Crystal & Symmetry & Case & Theory & Work function [eV] & expt. \\
\hline
(101)-oriented ZrGe surface & Cmcm & - & r²SCAN+rVV10 & 4.20 & - \\
(30-32)-oriented GaCu2 surface & P-62m & - & r2SCAN & 4.52 & - \\
(111)-oriented SnZr surface & Cmcm & - & r2SCAN & 4.25 & - \\
(103)-oriented Y2BaO2 surface & I4/mmm & - & r²SCAN+rVV10 & 2.77 & - \\
(111)-oriented W5Sc2B7 surface & Cmcm & - & r2SCAN & 4.41 & - \\
(111)-oriented orthorhombic CrB surface & - & - & r2SCAN & 5.04 & CrB (Cmcm): work function = 3.03 eV (298 K) \\
Ni2GaSi2 & I4/mmm & (116) surface, no spin & r2SCAN & 4.56 & - \\
(110)-oriented TaBaO3 surface & Pm-3m & - & r2SCAN & 3.17 & - \\
BaB6 & Pm-3m & (100) surface & r²SCAN+rVV10 & 2.51 & work function = 3.4 eV ((100) face, 300 K, field-emission retarding potential) \\
(115)-oriented Al2Ni3Si3 surface & P4/nmm & spin polarisation off & r2SCAN & 4.82 & - \\
(212)-oriented Cu2Mg3 surface & P42/mnm & - & r2SCAN & 3.90 & - \\
(131)-oriented NiScB2 surface & Cmcm & spin polarisation off & r2SCAN & 4.15 & - \\
(0001)-oriented Al2Nb4C3 surface & P63/mmc & - & r2SCAN & 4.26 & - \\
(100)-oriented CoTe3 surface & P2/m & spin polarisation off & r²SCAN+rVV10 & 4.58 & - \\
Co3Ni3GeP2 & P-62m & (30-32) surface, no spin & LDA & 4.97 & - \\
(211)-oriented Os3Ge3As4 surface & Im-3m & - & r²SCAN+rVV10 & 4.79 & - \\
(0001)-oriented Nb12InSi4C6Bi surface & P-6 & - & r2SCAN & 4.45 & - \\
(111)-oriented Pb3Rh4La2 surface & Cmce & - & r²SCAN+rVV10 & 3.18 & - \\
(110)-oriented δ′-Al3Li surface & - & - & r2SCAN & 3.96 & - \\
(112)-oriented AlRhCa surface & Pnma & - & r2SCAN & 3.44 & - \\
(105)-oriented Zr2N surface & I41/amd & - & r²SCAN+rVV10 & 2.91 & - \\
(012)-oriented TaS5 surface & P21/m & - & r²SCAN+D4 & 4.88 & - \\
(2-1-12)-oriented AlMoSi surface & P3212 & - & r2SCAN & 4.58 & - \\
(100)-oriented NiGeAs surface & Pmn21 & spin polarisation off & r2SCAN & 4.73 & - \\
RhSn & P213 & (100) surface & r2SCAN & 4.43 & - \\
Ti6Ru3ZnAl2 & I4/mmm & (316) surface & r2SCAN & 3.79 & - \\
(001)-oriented PbAl3Au2 surface & P4/nmm & - & r2SCAN & 3.53 & - \\
MnFeCo2 & P4/mmm & (103) surface & r2SCAN & 4.29 & - \\
LiPd2Al3 & P-3m1 & (0001) surface & r2SCAN & 3.18 & - \\
(001)-oriented ZrGeSb surface & P4/nmm & - & r2SCAN & 4.92 & - \\
(001)-oriented Y3Ca2O2N2H surface & I4/mmm & - & r²SCAN+rVV10 & 2.63 & - \\
(401)-oriented MgYO surface & Cmce & - & r2SCAN & 3.01 & - \\